{"compound": "Eu3In2P4", "space_group": "Pnnm, No. 58", "lab value": "volume = 25.59 Å³/atom (90 K, diffraction)", "method": "PBEsol", "mean atomic volume [Å^3/atom]": 23.7}
{"compound": "Cd3As2", "space_group": "I41/acd", "lab value": "volume = 25.36 Å³/atom (100 K, diffraction)", "method": "PBE0", "mean atomic volume [Å^3/atom]": 26.1}
{"compound": "AgBiP2S6", "space_group": "P-1, No. 2", "lab value": "volume = 21.67 Å³/atom (293 K, diffraction)", "method": "revTPSS", "remark": "it relaxed far from the starting structure", "mean atomic volume [Å^3/atom]": 22.9}
{"compound": "wurtzite CuH", "lab value": "volume = 8.36 Å³/atom (diffraction)", "method": "PBEsol", "mean atomic volume [Å^3/atom]": 7.7}
{"compound": "B2 ScPd", "lab value": "volume = 17.69 Å³/atom (diffraction)", "method": "vdW-DF3-opt2", "mean atomic volume [Å^3/atom]": 17.7}
{"compound": "ErPdBi", "space_group": "F-43m, No. 216", "method": "vdW-DF2", "mean atomic volume [Å^3/atom]": 27.2}
{"compound": "Pt2B", "space_group": "P6_3/mmc, No. 194", "method": "r²SCANh", "mean atomic volume [Å^3/atom]": 12.7}
{"compound": "YAuGe", "space_group": "P6_3mc, No. 186", "lab value": "volume = 20.52 Å³/atom (diffraction)", "method": "r²SCAN+rVV10", "mean atomic volume [Å^3/atom]": 20.6}
{"compound": "Fe2As", "space_group": "P4/nmm, No. 129", "lab value": "volume = 13.10 Å³/atom (diffraction)", "method": "PBE", "mean atomic volume [Å^3/atom]": 12.8}
{"compound": "Li2Pd3B", "space_group": "P4332", "lab value": "volume = 12.83 Å³/atom (diffraction)", "method": "LAK", "mean atomic volume [Å^3/atom]": 13.7}
{"compound": "GdPt2", "space_group": "Fd-3m", "lab value": "volume = 18.54 Å³/atom (diffraction)", "method": "vdW-DF2", "mean atomic volume [Å^3/atom]": 21.1}
{"compound": "SrMg3SiN4", "space_group": "I4_1/a, No. 88", "lab value": "volume = 12.40 Å³/atom (293 K, diffraction)", "method": "vdW-DF2", "mean atomic volume [Å^3/atom]": 13.1}
{"compound": "Bi3(TeO6)(BO3)", "space_group": "P6_3, No. 173", "lab value": "volume = 13.97 Å³/atom (293 K, diffraction)", "method": "r²SCAN+D4", "mean atomic volume [Å^3/atom]": 13.9}
{"compound": "rocksalt BaSe", "lab value": "volume = 35.94 Å³/atom (diffraction)", "method": "HSE06", "mean atomic volume [Å^3/atom]": 36.5}
{"compound": "Ruddlesden-Popper Ba2ZrS4", "method": "PBE", "mean atomic volume [Å^3/atom]": 28.1}
{"compound": "LuSi", "space_group": "Cmcm", "method": "r2SCAN", "mean atomic volume [Å^3/atom]": 19.8}
{"compound": "LaRu4P12", "space_group": "Im-3, No. 204", "method": "B3LYP", "mean atomic volume [Å^3/atom]": 16.0}
{"compound": "rutile NiF2", "lab value": "volume = 11.12 Å³/atom (diffraction)", "method": "r²SCAN-L", "mean atomic volume [Å^3/atom]": 11.2}
{"compound": "antifluorite Mg2Ge", "space_group": "Fm-3m, No. 225", "method": "MACE-MPA-0 (a learned potential that was trained on PBE), at its own relaxed structure and not DFT's", "mean atomic volume [Å^3/atom]": 21.7}
{"compound": "LiCa3OsO6", "space_group": "R-3c, No. 167", "lab value": "volume = 12.17 Å³/atom (290 K, diffraction)", "method": "r2SCAN", "mean atomic volume [Å^3/atom]": 12.1}
{"compound": "AlBr3", "space_group": "P2_1/c, No. 14", "lab value": "volume = 33.86 Å³/atom (diffraction)", "method": "PBEsol", "remark": "it relaxed far from the starting structure", "mean atomic volume [Å^3/atom]": 39.3}
{"compound": "Pd2MnSn", "space_group": "Fm-3m, No. 225", "lab value": "volume = 16.25 Å³/atom (diffraction)", "method": "vdW-DF2", "mean atomic volume [Å^3/atom]": 18.2}
{"compound": "Cu2O(SO4)", "space_group": "C2/m, No. 12", "lab value": "volume = 11.94 Å³/atom (diffraction)", "method": "AM05", "mean atomic volume [Å^3/atom]": 12.2}
{"compound": "LiFePO4", "space_group": "Pnma", "lab value": "volume = 10.41 Å³/atom (diffraction)", "method": "r²SCAN+U", "mean atomic volume [Å^3/atom]": 10.4}